Calculated properties

r2SCAN+rVV10 run on La2Pd2Pb [P4/mbm, no. 127] finished: mean atomic volume = 24.9 Å³/atom; vs expt.: volume = 24.87 Å³/atom (diffraction)
DFT (r2SCAN) run on monoclinic lithium metaborate finished: calculated energy gap = 6.50 eV; vs expt.: optical gap = 7.56 eV (vacuum-UV transmission cutoff)